{"compound": "V4Fe2NiPtSn4", "space_group": "I-4", "system": "on the lattice of Nb4Fe2NiPtSn4", "method": "MACE-MPA-0 (machine-learned potential)", "shear modulus (Hill average) [GPa]": 29.36, "Young's modulus (Hill average) [GPa]": 79.65, "elastic constant C11 [GPa]": 143.4, "elastic constant C12 [GPa]": 68.26, "elastic constant C13 [GPa]": 62.18, "elastic constant C33 [GPa]": 161.5}
{"compound": "BaGa5Ir2", "space_group": "Immm", "method": "DFT-HSE06", "calculated band gap [eV]": 0.00}
{"compound": "Pu2SOF2", "space_group": "P-4m2", "system": "P-4m2 order with 100% unlike pairs", "method": "SevenNet-l3i5 (machine-learned potential)", "volume [Å³/atom]": 17.4}
{"compound": "Pd4Si4Zr3", "space_group": "Immm", "method": "DFT-r2SCAN", "calculated band gap [eV]": 0.00}
{"compound": "cubic Hf3N4", "space_group": "I-43d", "system": "uniaxial strain ε = +1.2% along [111]", "method": "DFT-PBEsol", "volume [Å³/atom]": 10.6, "lab value": "unstrained Hf3N4 (I-43d): volume 10.75 Å³/atom (diffraction)"}
{"compound": "Na3Mn2BiO6", "space_group": "C2", "system": "+2.25% biaxial strain in the (001) plane, other dimensions held", "method": "EV93", "net magnetic moment [μB/atom]": 0.00}
{"compound": "CaF6Re", "space_group": "R-3m", "method": "DFT-PBEsol", "remark": "doubtful: the cell is unstable against strain in DFT", "elastic constant C11 [GPa]": -8.79, "elastic constant C12 [GPa]": 155.2, "elastic constant C13 [GPa]": 48.83, "elastic constant C33 [GPa]": 136.5, "elastic constant C44 [GPa]": -48.08}
{"compound": "FeGa6Ge2", "space_group": "P-62m", "method": "optPBE-vdW", "formation energy [eV/atom]": 0.05}
{"compound": "La6PSb3Se2", "space_group": "C2/m", "method": "DFT-PBEsol", "elastic Debye temperature [K]": 253.4}
{"compound": "NNi8", "space_group": "Fm-3m", "system": "uniaxial strain ε = +0.5% along [001]", "method": "DFT-HSE06", "calculated band gap [eV]": 0.00}
{"compound": "Cd2Te7Zn5", "space_group": "R3m", "system": "+0.5% equibiaxial strain in (0001)", "method": "PET-OMAD-S (machine-learned potential)", "energy relative to the unstrained cell [meV/atom]": 0.434, "mean in-plane stress, positive in tension [GPa]": 0.450}
{"compound": "ZrTiS3Se", "space_group": "Cm", "method": "r2SCAN+D3(BJ)", "volume [Å³/atom]": 21.7}
{"compound": "In6O12W", "space_group": "R-3", "system": "-0.75% equibiaxial strain in (11-20)", "method": "DFT-r2SCAN", "energy relative to the unstrained cell [meV/atom]": 1.310, "mean in-plane stress, positive in tension [GPa]": -2.010}
{"compound": "O9PbSi4", "space_group": "P-6c2", "method": "M05-2X", "calculated smallest direct gap [eV]": 8.152}
{"compound": "CaBePH", "space_group": "P3m1", "method": "HSEsol", "mean electron effective mass [m_e]": 0.52}
{"compound": "Cu2MnPt", "space_group": "P4/mmm", "method": "DFT-HSE06", "remark": "doubtful: it includes the strain energy of another functional's geometry", "formation energy [eV/atom]": -0.37}
{"compound": "cubic perovskite BaBiO3", "method": "HSE12", "density of states within about 0.2 eV of the Fermi level [states/eV per atom]": 0.123, "shear modulus (Hill average) [GPa]": 67.01, "Young's modulus (Hill average) [GPa]": 171.2, "elastic constant C11 [GPa]": 244.9, "elastic constant C12 [GPa]": 69.71, "elastic constant C44 [GPa]": 55.96}
{"compound": "O4S", "space_group": "C2/c", "method": "DFT (LDA)", "net magnetic moment [μB/atom]": 0.40}
{"compound": "CO2", "space_group": "P4_2/mnm", "system": "P = 2 GPa", "method": "HISS", "calculated band gap [eV]": 9.45}
{"compound": "Ag2PtTi", "space_group": "P2_1/m", "method": "PET-OMat-S (machine-learned potential)", "lowest optical phonon at the zone centre (negative if imaginary) [cm⁻¹]": 66.48}
{"compound": "F2OP2Sr2Ti2", "space_group": "I4/mmm", "method": "DFT-PBEsol", "volume [Å³/atom]": 16.6}
{"compound": "Al2GeMgO6", "space_group": "R-3", "method": "r2SCAN+rVV10", "onset of strong absorption (10 per μm) [eV]": 6.266, "reflectance at 589 nm [%]": 7.293, "refractive index at 589 nm": 1.740, "extinction coefficient at 589 nm": 0.000, "refractive index at 193 nm": 2.034, "extinction coefficient at 193 nm": 0.188}
{"compound": "CFSr", "space_group": "C2/m", "system": "(001) plane strained biaxially by -4.5%, remaining dimensions unchanged", "method": "evGW0@r2SCAN", "calculated smallest direct gap [eV]": 6.651}
{"compound": "Cu3Mo4", "space_group": "Fmmm", "method": "MACE-MPA-0 (machine-learned potential)", "formation energy [eV/atom]": 0.23}